DFT results

La3PdAu2Hg2In in Amm2 by r2SCAN → volume 24.8 A^3/atom
TlMnPuBr6 in P-31c by r2SCAN+U+rVV10 → volume 34.5 A^3/atom
Ca2CoTiO6 in P2_1/c by r2SCAN+U → volume 10.6 A^3/atom
Ti2Rh3Al in P-3m1 by r2SCAN → volume 14.3 A^3/atom
Ti3O5(OH)2 in C2/m by r2SCAN+rVV10 → volume 11.4 A^3/atom; vs experiment: volume 11.31 Å³/atom (300 K, diffraction)
TlPaTeO6 in P-31c by r2SCAN → volume 18.3 A^3/atom
HfTiCo2Ir2Al2 in P-4m2 by r2SCAN → volume 14.2 A^3/atom
Fe2MnGe in F-43m by r2SCAN → volume 12.6 A^3/atom
TiAu4Zn5 in P4/mmm by r2SCAN → volume 15.6 A^3/atom
La3Fe4Al2 in C2/m by r2SCAN → volume 21.8 A^3/atom
Al(SH)S in Pm by r2SCAN+rVV10 → volume 19.4 A^3/atom
BaSm2NiO5 in Immm by r2SCAN+U → volume 14.4 A^3/atom; vs experiment: volume 14.36 Å³/atom (diffraction)